Measurements on Pd3Hf (P63/mmc) find a volume of 15.57 Å³/atom (diffraction). DFT-PBE gives Ni3Ti-type Pd₃Hf a V/N of 16.1 Å3/atom.
In the lab, MgLiPO4 (Pnma) shows a volume of 10.05 Å³/atom (diffraction). BLYP predicts that orthorhombic MgLiPO₄ (Pnma) has a V/N of 10.6 Å3/atom.
In the lab, Pt3Nb (P21/m) shows a volume of 15.35 Å³/atom (diffraction). r²SCAN+D3 gives beta-Pt₃Nb a V/N of 15.4 Å3/atom.
Experimentally, Er2S3 (P21/m) has a volume of 22.95 Å³/atom (diffraction). B3LYP predicts that δ-Er2S3 (P21/m) has a V/N of 24.1 Å3/atom.
In the lab, W2BiEuO9 (Pnma) shows a volume of 13.99 Å³/atom (293 K, diffraction). BLYP gives orthorhombic W₂BiEuO₉ (Pnma) a V/N of 15.2 Å3/atom.
When MgTe (P63mc) is measured, the volume is 33.00 Å³/atom (diffraction). DFT-HSE06 gives wurtzite MgTe a V/N of 33.7 Å3/atom.
In the lab, La3Te4 (I-43d) shows a volume of 31.88 Å³/atom (diffraction). DFT (LDA) gives La3Te4 (I-43d) a V/N of 30.1 Å3/atom.
When ZrB12 (Fm-3m) is measured, the volume is 7.82 Å³/atom (293 K, diffraction). DFT-PBEsol gives cubic ZrB₁₂ (Fm3̄m) a V/N of 7.7 Å3/atom.
Experimentally, Nb3Br8 (R-3m) has a volume of 25.64 Å³/atom (diffraction). vdW-DF3-opt2 predicts that rhombohedral Nb₃Br₈ (R3̄m) has a V/N of 25.3 Å3/atom.
Experimentally, Na3MoO4Cl (P4/nmm) has a volume of 16.66 Å³/atom (296 K, diffraction). DFT-r2SCAN gives Na3MoO4Cl (P4/nmm) a V/N of 16.5 Å3/atom.
DFT-PBEsol gives SrHI3O9 (P21/c) a V/N of 14.5 Å3/atom.
In experiments on SrGeO3 (C2/c), the volume is 15.91 Å³/atom (293 K, diffraction). MS2 predicts that cubic perovskite SrGeO₃ has a V/N of 10.9 Å3/atom.
Experimentally, Yb2Ni12P7 (P-6) has a volume of 12.36 Å³/atom (diffraction). r²SCAN+D4 predicts that Yb2Ni12P7 (P-6) has a V/N of 12.0 Å3/atom.
Experimentally, Nb2K3AsSe11 (Cc) has a volume of 27.76 Å³/atom (diffraction). r²SCAN0 gives monoclinic Nb₂K₃AsSe₁₁ (Cc) a V/N of 28.8 Å3/atom.
As measured, PbO2 (P42/mnm) has a volume of 13.88 Å³/atom (diffraction). r²SCAN+rVV10 predicts that rutile PbO₂ has a V/N of 14.0 Å3/atom.
As measured, Mn4Be3Si3O12S (P-43n) has a volume of 12.14 Å³/atom (diffraction). vdW-DF-cx gives cubic Mn₄Be₃Si₃O₁₂S (P4̄3n) a V/N of 12.2 Å3/atom.